DFT results

r2SCAN predicts that BiO2Zr2 (I4/mmm) has a volume of 16.3 A^3/atom.
PET-OMat-S (machine-learned potential) gives Ta2AlC MAX phase (P63/mmc) a volume of 14.5 A^3/atom.
r2SCAN+rVV10 predicts that Fe2NiTe2 (Ibam) has a volume of 20.2 A^3/atom.
PET-OMAD-S (machine-learned potential) predicts that BaBi2Mg2 (Fmmm) has a volume of 31.5 A^3/atom. In experiments on BaBi2Mg2 (P-3m1), the volume is 33.63 Å³/atom (diffraction).
PBEsol predicts that Ag3BiS2Se2 (P1) has a volume of 25.6 A^3/atom.
r2SCAN+rVV10 predicts that Hf3Nb3CoSb2 (P-62m) has a volume of 19.0 A^3/atom.
PET-OMat-S (machine-learned potential) predicts that I3K2Na (Immm) has a volume of 42.5 A^3/atom.
r2SCAN predicts that BaSe3 (Cmcm) has a volume of 34.3 A^3/atom. In the lab, BaSe3 (P-421m) shows a volume of 28.15 Å³/atom (diffraction).
MACE-MPA-0 (machine-learned potential) predicts that CoRuAg3Cu3 (P2/m) has a volume of 14.5 A^3/atom.
r2SCAN gives Hf2N5NbZr2 (Imm2) a volume of 11.6 A^3/atom.
PBEsol predicts that CuNiTi4 (P4/mmm) has a volume of 14.5 A^3/atom.
EAM (force field) gives Ag2AlPd4 (P1) a volume of 15.5 A^3/atom.
PET-OMat-S (machine-learned potential) predicts that CoCr2Se4 (C2/m) has a volume of 18.2 A^3/atom.
r2SCAN+SOC predicts that AsSc4Se2Te2 (C2/m) has a volume of 24.6 A^3/atom.
PET-MAD-S 1.6 (machine-learned potential) predicts that Sc2SiTe (R-3m) has a volume of 23.1 A^3/atom.
HSE06 predicts that BiO8TaY2 (I-4m2) has a volume of 15.1 A^3/atom.
PET-OMAD-S (machine-learned potential) predicts that GePt4Sc2Si (Amm2) has a volume of 16.0 A^3/atom.
r2SCAN gives AsIn2P (Pmn21) a volume of 27.1 A^3/atom.
r2SCAN gives SiSn (Pmna) a volume of 26.6 A^3/atom.
CHGNet 0.3.0+D3(BJ) (machine-learned potential) predicts that CsGdTe4 (P4/nbm) has a volume of 35.5 A^3/atom.
SCAN+rVV10 predicts that NbS2Se2Sn (C2/m) has a volume of 23.7 A^3/atom.
r2SCAN gives GeYZr (P4/nmm) a volume of 23.2 A^3/atom.
MACE-MPA-0 (machine-learned potential) gives CrLa2NiO6 (R-3) a volume of 12.1 A^3/atom.
r2SCAN gives PbBPO5 (P3221) a volume of 11.9 A^3/atom. Experimentally, it has a volume of 11.55 Å³/atom (diffraction).
PET-OMAD-S (machine-learned potential) predicts that AuPd2Sr4 (R-3m) has a volume of 29.0 A^3/atom.
r2SCAN gives CrN6Ta2W3 (C2/m) a volume of 10.0 A^3/atom.
EAM (force field) gives Ag5Al9Pd (R3) a volume of 19.0 A^3/atom.
HSE06 gives Ag8Al (I4/mmm) a volume of 17.4 A^3/atom.
HSE06 gives CsLi3Nb4S12 (Im-3) a volume of 19.7 A^3/atom.
PBEsol predicts that YMnFeGe2 (F222) has a volume of 15.8 A^3/atom.
SG4 predicts that AsAu3KNa2P (R3m) has a volume of 23.0 A^3/atom.
PET-OMat-S (machine-learned potential) gives CoGa2Y2 (C2/m) a volume of 20.5 A^3/atom.